DFT results

When unstrained BiVO4 (I41/amd) is measured, the highest zone-centre phonon is 858 cm⁻¹ (Raman). At the MACE-MPA-0 (machine-learned potential) level, dreyerite (bismuth vanadium tetraoxide) (ε = +1.6% along [100], all other strain components zero) (remark: without LO-TO splitting) shows a maximum zone-center phonon frequency (no LO-TO splitting) of 853 1/cm.